DFT results

## Hg8S6TeSe (Pm, no. 6)
HSE06 hybrid DFT results
computed energy gap: 0.2 eV

## Ta5MgO12 (C2, no. 5), using the MgV5O12 cell parameters
DFT (PBEsol) results
remark: doubtful: a missing or small moment may come from starting with too little spin, or none
computed energy gap: 0.0 eV

## MoV2SrO8 (C2/m, no. 12), -1.5% isotropic strain within the (010) plane
r2SCAN meta-GGA results
computed energy gap: 0.0 eV

## Co3NiGe3Si (R3, no. 146), -0.8% isotropic strain within the (10-10) plane
HSE06 hybrid DFT results
computed energy gap: 0.0 eV

## Zr2Pt2Se5Te3 (P3m1), -1.2% biaxial strain in the (0001) plane
HSE06+D3(BJ) results
computed energy gap: 0.0 eV

## NbO (Pm-3m, no. 221), -0.75% uniaxial strain parallel to [111]
r2SCAN meta-GGA results
computed energy gap: 0.0 eV
observed: unstrained NbO (Pm-3m): band gap = 0 eV (a metal, no gap)

## CoAuS2 (R-3m, no. 166)
sX-LDA results
computed energy gap: 1.4 eV

## vacancy-ordered double perovskite PdRb2Br6
PBEsol+DMFT results
computed energy gap: 0.8 eV

## V2Ag2MgBaO8 (P-3, no. 147), uniaxial strain ∥ [0001]: +1.6%, transverse dimensions constant
SCAN results
computed energy gap: 3.1 eV

## ScCaSb2 (I4/mmm, no. 139), +2.4% isotropic strain within the (001) plane
DFT (PBEsol) results
computed energy gap: 0.0 eV

## scheelite NbLaO4
HSE06 hybrid DFT results
computed energy gap: 5.9 eV
observed: NbLaO4 (monoclinic fergusonite, C2/c): band gap = 4.35 eV (powder, UV-vis diffuse reflectance)

## Co2Se3 (P2_1/m, no. 11), uniaxial strain ∥ [001]: +1%, transverse dimensions constant
r2SCAN meta-GGA results
computed energy gap: 0.0 eV